Calculated properties

r2SCAN+SOC predicts that VPtNi intermetallic (Imm2) has a computed VBM–CBM gap of 0.0 eV.
rev-vdW-DF2 gives a two-dimensional (2D) nanosheet of MoSeTe (P3m1) (layer count 3) a computed VBM–CBM gap of 0.5 eV.
revTPSS predicts that Zr<sub>3</sub>TiRe<sub>8</sub> intermetallic (P3m1) has a computed VBM–CBM gap of 0.0 eV.
HSE06@PBE predicts that 2H β-GaSe has a computed VBM–CBM gap of 1.6 eV. Experimentally, it has a band gap of 2.0 eV.
HSE03 gives the (010) face of chromium titanium hafnium nitride (CrTiHfN<sub>3</sub>) (Imm2) (6.5-Å-thick slab) (remark: doubtful) a computed VBM–CBM gap of 0.0 eV.
GW (G0W0@PBE) gives Ga<sub>2</sub>Al<sub>2</sub>AsP<sub>3</sub> (Fmm2) a computed VBM–CBM gap of 1.9 eV.
PBE0@PBE gives a BeZn<sub>2</sub>S<sub>2</sub>Se(010) slab (Imm2) (5.6-Å-thick slab) a computed VBM–CBM gap of 4.0 eV.
PW91 gives a CsCl-type ScRu(110) slab (13.6-Å-thick slab) a computed VBM–CBM gap of 0.0 eV.
DFT (PBE) predicts that scandium indium aluminum nitride (ScInAl<sub>2</sub>N<sub>4</sub>) (R-3m) has a computed VBM–CBM gap of 1.5 eV.
revTPSS predicts that the (100) surface of In4GaPAs4 (I-4m2) (8.4 Å film) has a computed VBM–CBM gap of 1.0 eV.
DFT (LDA) gives 3R-MoS<sub>2</sub> (R3m) a computed VBM–CBM gap of 0.7 eV.
r2SCAN+rVV10 gives the (10-10) face of LaNiZn intermetallic (P-62m) (6.2-Å-thick slab) a computed VBM–CBM gap of 0.0 eV.
hybrid DFT (HSE06) gives Na4Ni2AlGaF14 (C2/m) (remark: not the ground state) a computed VBM–CBM gap of 5.9 eV.
PBE0@PBE predicts that Pb6SeSTe4 (No. 65) has a computed VBM–CBM gap of 1.2 eV.
DFT (PBE) predicts that palladium arsenide (PdAs<sub>2</sub>) (C2/c) has a computed VBM–CBM gap of 0.3 eV.
DFT (PBE) gives barium tin germanide (Ba<sub>2</sub>SnGe<sub>5</sub>) (Amm2) a computed VBM–CBM gap of 0.0 eV.